Calculated properties

formula & space group & theory & static relative permittivity & expt. \\
\hline
SrZnF$_{4}$ & Cmc2$_{1}$ & r²SCAN & 11 & - \\
HfZr$_{2}$N$_{4}$ & R-3m & r2SCAN+rVV10 & 64 & - \\
Hf$_{2}$SiO$_{6}$ & Imm2 & r²SCAN & 16 & - \\
SbCl$_{5}$ (antimony pentachloride) & P6$_{3}$/mmc & r2SCAN+D4 & 4 & - \\
CsKTeS$_{2}$ & Cmc2$_{1}$ & r2SCAN+rVV10 & 9 & - \\
α-strontium pyrovanadate & - & r²SCAN & 10 & - \\
LiThCuP$_{2}$ & P3m1 & r²SCAN & 23 & - \\
SrS$_{4}$O$_{13}$ & C2/c & r2SCAN+rVV10 & 6 & - \\
SbTeI (antimony telluroiodide) & Pnma & r2SCAN+rVV10 & 40 & - \\
cubic antiperovskite K$_{3}$OI & - & r2SCAN+rVV10 & 8 & - \\
Ca2BN2Cl & R-3m & r²SCAN & 8 & - \\
CaCuP & P6$_{3}$/mmc & HSE & 18 & - \\
NaTaMoO$_{6}$ & Cm & r2SCAN+rVV10 & 22 & - \\
NaMgSeCl & Pmc2$_{1}$ & r²SCAN & 5 & - \\
RbScTe4 & P4/nbm & r2SCAN+rVV10 & 15 & - \\
Be(SCN)2 & C2 & LDA & 4 & - \\
TlSrPS4 & P21/m & r2SCAN+rVV10 & 15 & - \\
Zn$_{3}$Ge$_{2}$Te$_{5}$ & P3m1 & r2SCAN+rVV10 & 42 & - \\
PbMgSe$_{2}$ & R-3m & r²SCAN & 49 & - \\
K$_{3}$Ta(O$_{2}$)$_{4}$ (potassium tetraperoxotantalate) & I-42m & r²SCAN & 10 & - \\
AgAsS$_{2}$ & Cmc2$_{1}$ & r2SCAN+rVV10 & 21 & - \\
AlAs (aluminum arsenide) & - & r2SCAN+rVV10 & 10 & static permittivity = 10.06 (300 K, derived from the measured refractive index) \\
monoclinic lithium metatitanate & - & HSE & 31 & static permittivity = 22 (rock salt superstructure, ceramic, at microwave frequency) \\
Ba$_{4}$H$_{4}$ICl$_{3}$ & P4mm & r2SCAN+rVV10 & 9 & - \\
beta-zinc pyrophosphate & - & HSE & 18 & Zn2P2O7 (α, C2/c): static permittivity = 7.5 (ceramic, microwave frequency, sintered at 875 C) \\
dysprosium metaborate & C2, monoclinic & r²SCAN & 6 & - \\
cubic perovskite lithium barium fluoride & - & r2SCAN+rVV10 & 12 & static permittivity = 11.71 (cubic) \\
LiHgS & I4/mmm & r²SCAN & 5 & - \\
Ba$_{2}$(IO$_{3}$)(OH)$_{3}$ & P31m & r2SCAN+rVV10 & 13 & - \\
Nd$_{2}$Ti$_{3}$O$_{9}$ & C2/m & GGA-PBEsol & 67 & - \\
ZnMoO$_{4}$ (zinc molybdate) & P2/c & r2SCAN+rVV10 & 19 & ZnMoO4 (P-1): static permittivity = 8.67 (ceramic, microwave frequency) \\
VReO$_{6}$ & P1 & r²SCAN & 33 & - \\